Computed values

| Formula | Space group | Case | experimental value | Theory | Remark | Result |
|---|---|---|---|---|---|---|
| FeCo3Ni3 | R3m | - | - | r2SCAN | - | total magnetic moment per atom 1.45 μ_B/atom |
| C$_{2}$H$_{9}$N$_{4}$O$_{4}$P | Cc, monoclinic | at p = 2 GPa | - | revPBE0 | - | computed direct gap E$_{g}$,dir 7.319 eV |
| TaW$_{3}$SSe$_{7}$ | P3m1, trigonal | - | - | rev-vdW-DF2 | - | ΔH$_{f}$ -0.65 eV per atom |
| In3O | R-3c | - | - | r2SCAN | - | electronic DOS in a window of about ±0.2 eV centered on the Fermi energy 0.275 states/eV per atom |
| rocksalt ZnTe | - | - | ZnTe (F-43m): volume = 28.22 Å³/atom (diffraction) | PBEsol | - | average volume per atom 22.5 Å³ per atom |
| tetragonal YNbO$_{4}$ | I4$_{1}$/a, tetragonal | -1% isotropic strain within the (001) plane | unstrained YNbO4 (C2/c): volume = 12.36 Å³/atom (diffraction) | PET-MAD-S 1.6 (machine-learned potential) | - | average volume per atom 12.2 Å³ per atom |
| B$_{2}$PAs | I$\bar{4}$2d, tetragonal | +0.8% uniaxial strain parallel to [001] | - | PET-MAD-S 1.6 (machine-learned potential) | - | average volume per atom 12.7 Å³ per atom |
| Co$_{3}$Ni$_{5}$ | P4/mmm, tetragonal | in the Co$_{3}$Cu$_{5}$ lattice | - | HSE12s | - | total magnetic moment per atom 1.36 μ_B/atom |
| InSnP | I4mm | - | - | PBEsol | - | incompressibility 47 GPa |
| Zr$_{4}$Co$_{4}$AlGa | C2/m, monoclinic | - | - | r2SCAN-L | - | computed E$_{g}$ 0.00 eV |
| Ba$_{3}$AsClBr$_{2}$ | P4/mmm, tetragonal | - | - | r2SCAN | - | ΔH$_{f}$ -2.27 eV per atom |
| Zr2PtS6 | P-3m1 | - | - | RPA@r2SCAN | - | ΔH$_{f}$ -1.37 eV per atom |
| LaCO | C2/m | - | - | PBEsol | - | m$_{e}$* 1.47 m0 |
| Hf$_{3}$Zr$_{2}$Se$_{7}$Te$_{3}$ | P3m1, trigonal | - | - | SCAN+rVV10 | - | average volume per atom 26.9 Å³ per atom |
| AuZn2Ga | P4/mmm | - | - | PBEsol | - | computed E$_{g}$ 0.00 eV |
| NbMnPtAl | F$\bar{4}$3m, cubic | - | - | MACE-MPA-0 (machine-learned potential) | without LO-TO splitting | highest optical phonon frequency at Γ 259 cm^-1 |